First-principles data

| Compound | Symmetry | Case | Theory | Remark | Result | experiment |
|---|---|---|---|---|---|---|
| cubic thallium manganese chloride | - | - | HSEsol | - | calculated band gap 4.73 eV | - |
| B3 beryllium sulfide | - | - | r2SCAN meta-GGA | - | volume 14.5 Å³ per atom | - |
| chalcopyrite cadmium silicon arsenide | - | structure relaxed at the r²SCAN level | B3LYP | - | calculated band gap 1.61 eV | band gap 1.6 eV |
| iridium triantimonide | Im-3, #204 | structure relaxed at the r²SCAN level | r2SCAN0 | - | calculated least direct gap 1.38 eV | - |
| α-KHF2 | I4/mcm | - | optB88-vdW | - | volume 13.3 Å³ per atom | volume 13.68 Å³/atom (diffraction) |
| cobalt antimonate | P42/mnm, #136 | - | r2SCAN meta-GGA | - | lattice constant a 4.662 Å; lattice constant c 9.328 Å | a = 4.649, c = 9.276 Å (powder, neutron diffraction) |
| YNiSi3 | Cmmm, #65 | - | revTPSS | - | energy of formation -0.79 eV per atom | - |
| lithium magnesium phosphate | Pnma, #62 | - | r2SCANh | - | calculated band gap 7.47 eV | - |
| 2H-SnS2 | P-3m1 | - | BLYP | it relaxed far from the starting structure | highest phonon at Γ with LO-TO splitting 320 cm⁻¹ | - |
| perovskite KTO | - | - | r2SCAN meta-GGA | the highest of several | LO phonon at Γ 807 cm⁻¹ | - |
| CsHoZnTe3 | Cmcm | - | vdW-DF2 | - | volume 39.4 Å³ per atom | volume 35.31 Å³/atom (153 K, diffraction) |
| inverse perovskite lithium barium fluoride | - | structure relaxed at the r²SCAN level | GGA-PBEsol | on the structure from r²SCAN, of the electrons alone, at long wavelengths | refractive index 1.63; birefringence 0.000 | refractive index 1.64 (at 193 nm) |
| silicon pyrophosphate | Pa-3, #205 | - | revTPSS | - | lattice constant a 7.710 Å | a = 7.46 Å (cubic high-temperature form, X-ray powder diffraction) |
| diamond-cubic Ge | Fd-3m | - | AM05 | the same as without the splitting, since it has no polar mode | highest phonon at Γ with LO-TO splitting 286 cm⁻¹ | zone-centre LO phonon 9.12 THz (diamond) |
| monoclinic lithium zirconate | - | - | HSEsol | - | calculated band gap 5.54 eV | smallest direct gap 5.5 eV (powder, UV-vis diffuse reflectance) |
| Ba3V4O13 | C2/c, #15 | - | HSE06+D3 | - | static permittivity 9.7 | static permittivity 9.6 (polycrystal, microwave dielectric measurement) |
| Mo2N | I41/amd | - | RPBE | - | spin moment of Mo 0.00 μB | - |
| mercury(I) sulfate | P2/c, #13 | - | r2SCAN+rVV10 | - | volume 16.4 Å³ per atom | volume 16.59 Å³/atom (295 K, diffraction) |
| CsYTe3O8 | R-3, #148 | structure relaxed at the r²SCAN level | PBEsol-1/2 | - | calculated band gap 4.63 eV | - |
| AlB2-type scandium diboride | - | - | r2SCAN meta-GGA | - | volume 10.1 Å³ per atom | volume 10.08 Å³/atom (diffraction) |
| FeB-type titanium monosilicide | - | - | RPBE | - | energy of formation -0.74 eV per atom | formation enthalpy -39.2 kcal/mol (orthorhombic) |
| terbium tetraboride | P4/mbm, #127 | - | vdW-DF3-opt2 | - | energy of formation -0.63 eV per atom | - |
| Sr2SnS3F2 | Pnma, #62 | structure relaxed at the r²SCAN level | G₀W₀@r2SCAN | - | calculated band gap 3.97 eV | Sr2SnS3F2 (orthorhombic): band gap 3.06 eV |
| zincblende cadmium sulphide | - | - | RPBE | - | lattice constant a 6.008 Å | a = 5.825 Å (zincblende, 298 K) |